When a Cs$_2$KCrBr$_6$(110) slab (No. 225) (7.9 Å thick film) is calculated with r²SCAN+rVV10, the largest spin moment on one atom is 2.936 μB.

We ran r2SCAN meta-GGA on Ba2UCuO6 (I4/m) and found that its largest spin moment on one atom is 0.646 μB.

We ran DFT (PBEsol) on a Cs$_2$NpBr$_6$(111) slab (No. 225) (19.0 Å thick film) and found that its largest spin moment on one atom is 2.963 μB.

We ran DFT (PBEsol) on a Rb$_2$ReCl$_6$(111) slab (No. 225) (11.5 Å thick film) (remark: not the ground state) and found that its largest spin moment on one atom is 1.910 μB.

When the (100) surface of Sr2CoWO6 (I4/m) (5.5 Å film) is calculated with r²SCAN+rVV10 (remark: not the ground state), the largest spin moment on one atom is 2.376 μB.

We ran CAM-B3LYP on vanadium on the Ge site in Ga$_2$GeO$_5$ (No. 58) (site fraction 1/4) (remark: doubtful: differences from other cells or methods may come from unequal k-meshes, smearings or other settings) and found that its largest spin moment on one atom is 0.795 μB.

When cubic perovskite RbMnF$_3$ is calculated with r2SCAN meta-GGA (remark: not the ground state), the largest spin moment on one atom is 4.626 μB.

We ran r2SCAN meta-GGA on monoclinic FeAsO$_4$ (remark: not the ground state) and found that its largest spin moment on one atom is 3.973 μB. Experimentally, it has an ordered moment of 4.01 μB (for Fe, 4.2 K, time-of-flight neutron powder diffraction).

When DyAl3B4O12 (R32) is calculated with r²SCAN50, the largest spin moment on one atom is 4.903 μB.

We ran DFT-LDA on C15 TiCo$_2$ (No. 227) and found that its largest spin moment on one atom is 0.000 μB.

When F on the O site (site 2 of 2) in a sheet of MoO$_2$Cl$_2$ (site fraction 1/8) is calculated with r2SCAN meta-GGA (remark: doubtful: the result may have an error that comes from the set-up or the analysis), the largest spin moment on one atom is 0.241 μB.

We ran r2SCAN meta-GGA on YbCrO$_3$ orthochromite (remark: 4f levels left out; 4f moments left out) and found that its largest spin moment on one atom is 2.816 μB. Measurements on YbCrO3 (Pnma) find an ordered moment of 2.8 μB (for Cr, 4.2 K).

We ran r²SCAN+D3(BJ) on MgMoF6 (C2/m) and found that its largest spin moment on one atom is 1.261 μB.

When a neutral Se-site vacancy (5-fold site) in Ca$_6$ZrSe$_8$ (No. 225) (calculated in a cell of 30 atoms) is calculated with DFT-LDA, the largest spin moment on one atom is 0.000 μB.

We ran HISS on a NaMgCuF$_6$(11$\bar{2}$0) slab (No. 149) (10.3 Å thick film) (remark: doubtful: the run may have ended in a false, metastable or unconverged electronic or spin state) and found that its largest spin moment on one atom is 1.351 μB.

When Ba$_2$FeTaO$_6$ (No. 225) is calculated with DFT (PBEsol) (remark: not the ground state), the largest spin moment on one atom is 3.924 μB.

When Mo on the Nb site (site 2 of 2) in MgGeNb$_2$O$_8$ (No. 8) (site fraction 1/8) is calculated with DFT (PBEsol) (remark: doubtful: two programs disagree under PBEsol), the largest spin moment on one atom is 0.439 μB.

When KGdS$_2$ (No. 166) is calculated with DFT (PBEsol), the largest spin moment on one atom is 6.927 μB.

When a slab cut parallel to the (110) plane of Cs$_2$TlVF$_6$ (approx. thickness 13 Å, Br instead of the outermost F) is calculated with HSE06 hybrid DFT, the largest spin moment on one atom is 1.653 μB.

When a slab cut parallel to the (11$\bar{2}$0) plane of BaMoF$_6$ (around 11 Å in thickness, indices relative to the ordered structure's axes, outermost F exchanged for Cl) is calculated with HISS, the largest spin moment on one atom is 1.310 μB.

We ran r2SCAN meta-GGA on a Rb$_2$P$_2$MnS$_6$(010) slab (No. 14) (12.2 Å thick film) and found that its largest spin moment on one atom is 4.496 μB.

We ran r2SCAN meta-GGA on a TlMnCl$_3$(001) slab (No. 62) (14.4 Å thick film) and found that its largest spin moment on one atom is 4.534 μB.

We ran TASK on a neutral Fr-site vacancy in Fr$_2$NaTlF$_6$ (No. 225) (calculated in a cell of 40 atoms) (remark: doubtful: the cell's symmetry or starting geometry may have kept it from a lower structure) and found that its largest spin moment on one atom is 0.039 μB.

When Y$_2$CrMnO$_6$ (No. 14) is calculated with r²SCAN+rVV10 (remark: not the ground state), the largest spin moment on one atom is 3.417 μB.

When Mn$_2$NiO$_8$ (No. 147) is calculated with LDA+U+SOC, the largest spin moment on one atom is 1.590 μB and the largest orbital moment on one atom, in size is 0.221 μB.

We ran HSE06 hybrid DFT on the (001) surface of VSiO3 (C2/c) (5.0 Å film) (remark: not the ground state) and found that its largest spin moment on one atom is 2.051 μB.

We ran SOGGA on MgVO$_3$ (No. 63) and found that its largest spin moment on one atom is 0.993 μB.

When N on the O site in Hg$_2$OCl (No. 2) (site fraction 1/8) is calculated with DFT (PBEsol) (remark: doubtful: this method may have relaxed the cell to another structure than the given one), the largest spin moment on one atom is 0.469 μB.

We ran DFT (PBEsol) on grattarolaite (Fe$_3$PO$_7$) (No. 160) (remark: not the ground state) and found that its largest spin moment on one atom is 3.712 μB. As measured, it has an ordered moment of 4.3 μB (rhombohedral, non-centrosymmetric, powder, for Fe).

We ran HISS on ScCu$_2$O$_4$ (No. 15) and found that its largest spin moment on one atom is 0.737 μB.

When Cs$_2$CdNiF$_6$ (No. 225) is calculated with HLE16 (remark: not the ground state), the largest spin moment on one atom is 1.648 μB.

When Ga on the Mg site (site 2 of 2) in beta-MgMoO$_4$ (12.5% Ga-doped) is calculated with HSE06 hybrid DFT (remark: doubtful: differences from other cells or methods may come from unequal k-meshes, smearings or other settings), the largest spin moment on one atom is 0.481 μB.